- Ga5InN6 [R3, No. 146]: DFT (r2SCAN) directional harmonic mean hole mass ⟨1/mh*⟩⁻¹ 0.425 m_e
- γ-MgH2 [Pbcn], +1% biaxial strain in the (001) plane: TPSS computed band-gap energy 4.19 eV
- MgHgIn4S8 [F-43m, No. 216], biaxially strained by +3% in the (110) plane: DFT-PBEsol conduction-band effective mass 0.08 m_e
- YScInN3 [P3m1], +1.5% shear strain between [11-20] and [1-100]: DFT-PBE (remark: doubtful) directional harmonic mean hole mass ⟨1/mh*⟩⁻¹ 0.473 m_e
- Al3AsSb2 [P3m1, No. 156]: PET-MAD-S 1.6+D3(BJ) (machine-learned potential) (remark: without LO-TO splitting) ω_max(Γ) 362 cm^-1
- WTi3O8 [C2/m, No. 12]: AM05+U total magnetic moment per atom 0.13 Bohr magnetons per atom
- Pb2SiGe3 [Cm], +1.2% uniaxial strain along [001]: DFT (LDA) density of electronic states g(E) within roughly 0.2 eV on either side of the Fermi level 0.066 states/eV per atom, elastic strain energy 0.832 meV/atom, tension-positive uniaxial stress 0.824 GPa
- Ta2NbTiSi4 [Pmm2, No. 25]: DFT-PBEsol density of electronic states g(E) within roughly 0.2 eV on either side of the Fermi level 0.439 states/eV per atom
- GeSi2O6 [C2], +0.8% biaxial strain in the (001) plane: DFT-PBE a 8.878 Å, lattice parameter b 5.045 Å, lattice constant c 5.557 Å, density 3.000 g/cm³, mean nearest-neighbor separation 1.645 Å, shortest Ge nearest-neighbour distance 1.752 Å
- ScInN2 [R-3m, No. 166], biaxially strained by +3.6% in the (0001) plane: DFT-PBEsol computed band-gap energy 1.70 eV
- LaIrSi3 [I4mm, No. 107]: DFT (r2SCAN) density of electronic states g(E) within roughly 0.2 eV on either side of the Fermi level 0.305 states/eV per atom
- MoAg [Cmmm, No. 65], uniaxially strained by +2.4% along [100], zero transverse strain: DFT-PBEsol (remark: without LO-TO splitting) ω_max(Γ) 201 cm^-1
- LaGdO2Se [P3m1, No. 156]: MACE-MPA-0 (machine-learned potential) formation energy from the elements -3.20 eV per atom
- GeBi2Ga2Te7 [P-3m1, No. 164]: hybrid DFT (HSE06) computed band-gap energy 0.00 eV
- ScIn3O6 [Cm, No. 8], with the lattice vectors of ScGa3O6: TPSS directional harmonic mean hole mass ⟨1/mh*⟩⁻¹ 1.548 m_e
- InBN2 [P3m1, No. 156]: DFT (LDA) (remark: doubtful) total (electronic + ionic) dielectric constant 21.6
- K2ReF4Cl2 [P4/mmm, No. 123]: vdW-DF-cx total magnetic moment per atom 0.37 Bohr magnetons per atom
- Bi2OTeCl2 [P-4m2, No. 115]: SevenNet-l3i5 (machine-learned potential) lowest Γ-point phonon frequency excluding acoustic modes (imaginary reported as negative) -190.8 cm^-1
- VWO5 [Pmc2_1, No. 26]: DFT-PBEsol cell volume per atom 15.6 Å^3/atom
- Mn [Im-3m, No. 229]: PW91 (remark: not the ground state) density of electronic states g(E) within roughly 0.2 eV on either side of the Fermi level 1.999 states/eV per atom, average vF 2.574 10⁵ m/s, spin polarisation near the Fermi level 58.45 %, Hill-averaged shear modulus GH 49.75 GPa, modulus of elasticity (Hill average) 139.9 GPa, elastic constant C11 257.7 GPa [observed: Mn (I-43m): shear modulus 76.5 GPa; Mn (complex cubic, I-43m): Young's modulus 201 GPa]
- PbSnO3 [Pm-3m, No. 221], with the lattice vectors of PbTiO3: DFT-PBE computed band-gap energy 2.54 eV [observed: unstrained PbSnO3 (Fd-3m): band gap 2.8 eV (powder, UV-vis diffuse reflectance)]
- PbHfO3 [P4mm, No. 99]: AM05 (remark: doubtful: it includes the strain energy of another functional's geometry) relative energy E_rel (reference: Pm-3m structure) -28.21 meV/atom
- BaZrSe3 [Pnma]: hybrid DFT (HSE06) computed band-gap energy 1.05 eV
- Li2AgBi [P4/mmm, No. 123], P4/mmm-ordered, unlike-pair fraction 33%: vdW-DF-C09 (remark: doubtful: it includes the strain energy of another functional's geometry) relative energy E_rel (reference: Fm-3m ordering) 68.84 meV/atom